When ZrTe2 (P-3m1) is measured, the formation enthalpy is -294.1 kJ/mol (powder, 298.15 K, fluorine combustion calorimetry). SevenNet-0 (machine-learned potential) gives ZrTe2 (space group Cmce) (remark: doubtful: it includes the strain energy of another functional's geometry) a formation energy from the elements of -0.90 eV per atom.
PBE predicts that Sn2Si4C5Ge (space group P3m1) has a formation energy from the elements of 0.38 eV per atom.
r²SCAN+rVV10 gives Sn2BiTaO6 (space group Pmm2) a formation energy from the elements of -1.79 eV per atom.
r²SCAN+rVV10 gives SnGeS2 (space group Cc) (remark: doubtful: it includes the strain energy of another functional's geometry) a formation energy from the elements of -0.44 eV per atom.
rev-vdW-DF2 gives WMoS3Te (space group P3m1) a formation energy from the elements of -0.75 eV per atom.
LAK gives post-perovskite CaIrO3 (remark: doubtful: it includes the strain energy of another functional's geometry) a formation energy from the elements of -1.97 eV per atom.
PET-OMat-S+D3(BJ) (machine-learned potential) gives ZnSnS3 (space group P3m1) (initial symmetry: Cm (No. 8)) a formation energy from the elements of -0.55 eV per atom.
PBE gives SiSn (space group Pm-3m) a formation energy from the elements of 0.48 eV per atom.
PET-OMat-S (machine-learned potential) predicts that InGaAlP3 (space group P3m1) has a formation energy from the elements of -0.40 eV per atom.
r2SCAN gives TiTaC2 (space group R-3m) (remark: doubtful: it includes the strain energy of another functional's geometry) a formation energy from the elements of -0.91 eV per atom.
PBE predicts that Dy2Ru9Fe3P7 (space group P-6) has a formation energy from the elements of -0.68 eV per atom.
PET-OMat-S (machine-learned potential) gives ZnSn (space group Pbca) a formation energy from the elements of 0.09 eV per atom.
PET-OMat-S (machine-learned potential) gives Ti4Hf2CN (space group P-3m1) a formation energy from the elements of -0.70 eV per atom.
LDA gives NaBr2F (space group P4/mmm) a formation energy from the elements of -1.46 eV per atom.
PBE+D4 gives Cd2Cl3Br (space group P3m1) a formation energy from the elements of -1.17 eV per atom.
r²SCAN+SOC predicts that TiWRu2 (space group P4/mmm) (remark: doubtful: it includes the strain energy of another functional's geometry) has a formation energy from the elements of -0.29 eV per atom.
SevenNet-l3i5 (machine-learned potential) gives Y2TiAlO6 (space group P4/mmm) a formation energy from the elements of -3.05 eV per atom.
PBEsol gives HfVCSi (space group R3m) a formation energy from the elements of -0.55 eV per atom.
SevenNet-0 (machine-learned potential) predicts that ordered SrHf0.5Ti0.5O3 (space group Fm-3m) has a formation energy from the elements of -3.29 eV per atom.
PET-OMAD-S (machine-learned potential) gives PtAl4 (space group Ccce) a formation energy from the elements of -0.37 eV per atom.
PBEsol gives MnCo2TiO6 (space group R3) a formation energy from the elements of -1.81 eV per atom.
LDA predicts that Na2BiAsSnS6 (space group P3) has a formation energy from the elements of -0.65 eV per atom.
SevenNet-l3i5 (machine-learned potential) predicts that ordered Na0.5Li0.5Te (space group P3m1) has a formation energy from the elements of -0.68 eV per atom.
r2SCAN predicts that Mo2PtSe2Te4 (space group P3m1) (remark: doubtful: it includes the strain energy of another functional's geometry) has a formation energy from the elements of -0.23 eV per atom.